Simulation summary

Compound	Symmetry	Method	Remark	Computed band gap [eV]	expt.
Hg₂AuEu	Cmcm	DFT-r2SCAN	-	0.00	-
Bi₄GeTe₇	P3̄m1	DFT-HSE06	without spin-orbit coupling	0.95	band gap = 0.17 eV (layered, alternating Bi2Te3 quintuple and GeBi2Te4 septuple layers, PbBi4Te7 type, single crystal, 23 K, ARPES)
rhombohedral perovskite CeBaO₃	-	DFT-HSE06	-	4.13	CeBaO3 (Pnma): band gap = 4.1 eV (optical absorption)
Ga₄HgAs₄Se	R3m	DFT-HSE06	-	0.99	-
DyZn5	P6/mmm	r2SCAN+rVV10	4f levels left out	0.00	-
Be₄Te₃Se	I4̄2m	DFT-HSE06	-	2.74	-
Y₄Ba₃O₉	R32	DFT-HSE06	-	4.79	Y4Ba3O9 (R3): band gap = 5.59 eV (powder, diffuse reflectance)
In₇La₂₄SbO₄₈	Cm	r2SCANh	-	3.18	-
Nd2SbO2	I4/mmm	DFT-r2SCAN	4f levels left out	0.00	-
Bi₄Si₃O₁₂	I4̄3d	DD-RSH-CAM with spin-orbit coupling	-	5.99	optical gap = 4.35 eV (single crystal, transmission cut-off wavelength)
Zn₂TeSe	R3m	G0W0 with spin-orbit coupling	-	1.63	ZnSe0.5Te0.5 (alloy, F-43m): band gap = 2.3 eV
Ba2(O2)F2	C2/m	an optimally tuned hybrid with spin-orbit coupling	-	6.73	-
TaTiHoO₆	P2₁/c	DFT-HSE06	4f levels left out	5.17	-
Tl3BS3	P21/m	DFT-HSE06	-	1.50	-
MgSn(BO3)2	R-3	DFT-HSE06	-	5.84	-
Mn₂CaP₂	I4/mmm	DFT-HSE06	-	0.77	-
NdSbSe	P4/nmm	r2SCAN+rVV10	4f levels left out	0.00	-
V2SiO5	I41/amd	DFT-HSE06	-	2.99	-
Ir₂Mn	Immm	DFT-r2SCAN	-	0.00	-
ZrY₂O₅	Pnma	PBE0	-	5.46	-
Sn₁₅Mg₁₆SiO₄₈	R3	r2SCANh	-	4.43	-
Zn₂Na₂S₃	P2₁/c	DFT-HSE06	-	3.29	Zn2Na2S3 (C2/c): band gap = 3.6 eV (powder, diffuse reflectance)
Sc₃CS₂	Immm	DFT-r2SCAN	-	0.00	-
GeC₆As₂H₁₈Cl₄	P2₁/c	DFT-HSE06	-	3.93	-